DFT results

pyrochlore silver metaantimonate was studied in HSE06, corrected for spin-orbit coupling, where its calculated Eg (direct) equals 2.05 eV. As measured, it has a band gap of 2.3 eV (powder, spectroscopic ellipsometry).
ScNi in Pm-3m was studied in rev-vdW-DF2, where its formation energy per atom equals -0.55 eV per atom. In experiments on ScNi (Pm-3m), the formation enthalpy is -89.3 kJ/mol (give or take 0.024, by direct synthesis calorimetry).